According to DFT (r2SCAN), ZrTiPt (P4/nmm) (remark: without LO-TO splitting) has a highest-frequency Γ mode without LO–TO splitting of 302 cm^-1.
According to DFT (r2SCAN), Ni₂CuAl (I4/mmm) (remark: without LO-TO splitting) has a highest-frequency Γ mode without LO–TO splitting of 336 cm^-1.
At the MACE-MPA-0 (machine-learned potential) level, Sc3Cu2Zn (P4/mmm) (+1% uniaxial strain along [110], other dimensions held) (remark: without LO-TO splitting) shows a highest-frequency Γ mode without LO–TO splitting of 166 cm^-1.
At the r²SCAN+rVV10 level, SnFBr (C2/m) (at 4 GPa) (remark: without LO-TO splitting) shows a highest-frequency Γ mode without LO–TO splitting of 277 cm^-1.
At the DFT (r2SCAN) level, rocksalt TiC (Fm3̄m) (remark: without LO-TO splitting) shows a highest-frequency Γ mode without LO–TO splitting of 509 cm^-1.
At the hybrid DFT (HSE06) level, 211 MAX phase V₂AlC (-1.5% biaxial strain in the (11-20) plane, other dimensions held) (remark: without LO-TO splitting) shows a highest-frequency Γ mode without LO–TO splitting of 742 cm^-1.
At the MACE-MPA-0 (machine-learned potential) level, Ta₄WRu (P4/mmm) (remark: without LO-TO splitting) shows a highest-frequency Γ mode without LO–TO splitting of 185 cm^-1.
At the DFT (r2SCAN) level, RuCo2Ag (P3m1) (at 9 GPa) (remark: without LO-TO splitting) shows a highest-frequency Γ mode without LO–TO splitting of 326 cm^-1.
According to DFT (PBEsol), ZnHfSiO₅ (C2/c) (remark: without LO-TO splitting) has a highest-frequency Γ mode without LO–TO splitting of 986 cm^-1.
At the PET-OMat-S (machine-learned potential) level, WZr₄TiN₆ (P4mm) (remark: without LO-TO splitting) shows a highest-frequency Γ mode without LO–TO splitting of 589 cm^-1.
According to PET-OMat-S (machine-learned potential), InSb-IV (Cmcm) (+2.4% uniaxial strain along [100], other dimensions held) (remark: without LO-TO splitting) has a highest-frequency Γ mode without LO–TO splitting of 145 cm^-1. In experiments on unstrained InSb (zinc blende, F-43m), the highest zone-centre phonon is 180 cm⁻¹ (Raman spectroscopy).
According to DFT (r2SCAN), chalcopyrite ZnSnAs₂ (at 2 GPa) (remark: without LO-TO splitting) has a highest-frequency Γ mode without LO–TO splitting of 249 cm^-1.